{"compound": "MgZr4Zn", "space_group": "P4/mmm", "method": "GGA-PBEsol", "volume per atom [Å^3/atom]": 21.0}
{"compound": "Mg2CdHgSe4", "space_group": "I-4", "method": "GGA-PBEsol", "remark": "doubtful", "⟨ε∞⟩": 6.709, "directionally averaged long-wavelength refractive index": 2.590}
{"compound": "Ba2SrZn", "space_group": "Cmm2", "method": "r²SCAN+SOC", "DOS near EF (about ±0.4 eV) [states/eV per atom]": 1.127}
{"compound": "TaSi2C3", "space_group": "I-4m2", "method": "r2SCAN meta-GGA", "ρλ product along [001] [10⁻¹⁶ Ω m²]": 33.94}
{"compound": "NbIr7", "space_group": "Fm-3m", "system": "on the lattice of ZrIr7", "method": "GGA-PBEsol", "electron-phonon coupling strength λ": 0.474, "electronic MFP λe (T = 300 K) [nm]": 6.719}
{"compound": "NbSnS2Se2", "space_group": "P-3m1", "system": "+2.4% biaxial strain in the (0001) plane, other dimensions held", "method": "HSE06+D3(BJ)", "DOS near EF (about ±0.2 eV) [states/eV per atom]": 0.314, "strain-induced change in total energy [meV per atom]": 13.98, "average of the two in-plane principal stresses (tension taken as positive) [GPa]": 4.229}
{"compound": "In3GaTe2SeS", "space_group": "Cm", "method": "DD-RSH-CAM", "computed minimum direct band gap [eV]": 1.495}
{"compound": "GdPb3", "space_group": "R-3m", "measured": "GdPb3 (Pm-3m): volume = 28.13 Å³/atom (diffraction)", "method": "GGA-PBEsol", "volume per atom [Å^3/atom]": 27.9}
{"compound": "Ba2Cu2Cd2S5", "space_group": "C2/m", "system": "-2% uniaxial strain along [001]", "method": "r2SCAN meta-GGA", "volume per atom [Å^3/atom]": 22.9}
{"compound": "TaTiMo4", "space_group": "P-3m1", "method": "GGA-PBEsol", "formation enthalpy [eV atom⁻¹]": -0.12}
{"compound": "K4Na3AgO4", "space_group": "I-42m", "method": "GGA-PBEsol", "average electron effective mass [mₑ]": 0.33}
{"compound": "YRhS", "space_group": "F-43m", "method": "SevenNet-0 (machine-learned potential)", "volume per atom [Å^3/atom]": 20.5}
{"compound": "hexagonal InGaO3", "space_group": "P6_3/mmc", "system": "+2.25% shear strain between [0001] and [11-20]", "measured": "unstrained InGaO3 (β-Ga2O3 type, C2/m): band gap = 3.3 eV (approximate)", "method": "r²SCAN+D4", "computed VBM–CBM gap [eV]": 2.26}
{"compound": "Sc2PBi", "space_group": "P6_3/mmc", "system": "+1% biaxial strain in the (11-20) plane", "method": "PET-OMAD-S (machine-learned potential)", "remark": "without LO-TO splitting", "top zone-centre optical mode [cm⁻¹]": 335}
{"compound": "LaGeN2F", "space_group": "Cmcm", "system": "-0.8% uniaxial strain along [100]", "method": "HSE06 hybrid DFT", "computed VBM–CBM gap [eV]": 2.63}
{"compound": "BaCuGa", "space_group": "P-6m2", "method": "HISS", "remark": "without LO-TO splitting", "top zone-centre optical mode [cm⁻¹]": 142}
{"compound": "MgV2O6", "space_group": "C2/m", "measured": "a = 9.279, b = 3.502, c = 6.731 Å (powder, X-ray diffraction, on the paper's own axes)", "method": "r2SCAN meta-GGA", "lattice parameter along the a axis [Å]": 9.741, "b-axis lattice constant [Å]": 3.447, "cell parameter along the c axis [Å]": 7.014, "average nearest-neighbor distance [Å]": 1.737, "angle between the a and c axes of the conventional cell [degrees]": 98.08, "shortest V–X distance (X in the first shell) [Å]": 1.635}
{"compound": "Pd4Te", "space_group": "P-42_1c", "method": "HSE12", "volume per atom [Å^3/atom]": 17.0}
{"compound": "V2MoCr", "space_group": "Immm", "method": "r2SCAN meta-GGA", "computed VBM–CBM gap [eV]": 0.00}
{"compound": "V4NiGaC2", "space_group": "P-6m2", "method": "r2SCAN meta-GGA", "formation enthalpy [eV atom⁻¹]": -0.50}
{"compound": "RbHBrI", "space_group": "Pm", "method": "DFT-LDA", "average electron effective mass [mₑ]": 0.37}
{"compound": "SrPbO2", "space_group": "P4mm", "method": "vdW-DF3-opt1", "volume per atom [Å^3/atom]": 17.5}
{"compound": "Sr2Au3Ge", "space_group": "R-3m", "system": "+1.5% biaxial strain in the (0001) plane", "method": "r2SCAN meta-GGA", "remark": "doubtful", "strain-induced change in total energy [meV per atom]": 3.788}
{"compound": "LaY2Sn", "space_group": "P4mm", "method": "GGA-PBEsol", "intrinsic resistivity at 300 K [μΩ-cm]": 82.4}
{"compound": "Sc2GeC", "space_group": "R3m", "method": "r²SCAN-L", "volume per atom [Å^3/atom]": 16.6}
{"compound": "B2Al4N5P", "space_group": "P3m1", "method": "r2SCAN meta-GGA", "remark": "without LO-TO splitting", "top zone-centre optical mode [cm⁻¹]": 1125}
{"compound": "BaCaCu", "space_group": "P4/nmm", "method": "GGA-PBEsol", "intrinsic resistivity at 300 K [μΩ-cm]": 46.6}
{"compound": "FeMo2Mn", "space_group": "F-43m", "method": "GGA-PBEsol", "computed VBM–CBM gap [eV]": 0.00}
{"compound": "ZnGeP2", "space_group": "Pna2_1", "measured": "ZnGeP2 (I-42d): band gap = 2.2 eV", "method": "r2SCAN meta-GGA", "computed VBM–CBM gap [eV]": 1.26}
{"compound": "LiVS3", "space_group": "P1", "method": "GGA-PBEsol", "remark": "doubtful: it relaxed to a cell whose proportions differ from the given one's by over 8%", "ω_max(Γ) of the simulation cell [cm⁻¹]": 545.1}
{"compound": "KTlI2", "space_group": "R3m", "system": "+1.5% uniaxial strain along [11-20]", "method": "HSE06 hybrid DFT", "lowest zone-centre optic mode frequency (negative when imaginary) [cm⁻¹]": 34.54}
{"compound": "hexagonal CdSe", "system": "+2% uniaxial strain along [1-100]", "measured": "unstrained CdSe (P63mc): band gap = 1.7 eV (bulk)", "method": "M05-2X", "computed VBM–CBM gap [eV]": 3.79}